When rhombohedral BiScBa2O6 (R-3, rhombohedral) is calculated with CAM-B3LYP, the computed band gap is 6.51 eV. When the Hf(Zr) defect in tetragonal AuZr2Ge2 (P4/mbm, tetragonal) (site fraction 1/12) is calculated with HSE06 hybrid DFT, the energy of substitution is 0.44 eV. When the (10-10) surface of BaCoO2 (P3121) (6.6 Å film) is calculated with GAM, the magnetization M is 0.75 Bohr magnetons per atom. We ran PET-OMat-S (machine-learned potential) on orthorhombic Pt5Nb2Ta2 (Immm, orthorhombic) and found that its isotropic aggregate V_S is 1.949 km/s and its Debye temperature from elastic wave velocities is 256.4 K. When the Cl(S) defect in tetragonal Zn3MgS4 (I-42m, tetragonal) (site fraction 1/16) is calculated with HSE06 hybrid DFT (remark: doubtful), the computed widest DOS gap near the Fermi level E_F is 3.377 eV. Measurements on Zn0.75Mg0.25S (alloy, P63mc) find a band gap of 3.95 eV (film, 300 K, optical transmission). We ran GGA-PBEsol on the Zn(Si) defect in orthorhombic NiSi (Pmmn, orthorhombic) (site fraction 1/16) and found that its D(E) averaged from about 0.4 eV below to about 0.4 eV above E_F is 0.234 states/eV per atom. When hexagonal Bi2SrO6(10-11) (P63/mcm, hexagonal) (8.8 Å thick) is calculated with GGA-PBEsol, the computed band gap is 1.00 eV. Experimentally, bulk Bi2SrO6 (P-31m) has an optical gap of 2.0 eV (diffuse reflectance). When orthorhombic BiSnAu2(100) (Pmmn, orthorhombic) (8.8 Å thick) is calculated with BLYP (remark: doubtful: it includes the strain energy of another functional's geometry), the specific surface energy is 0.30 J/m^2.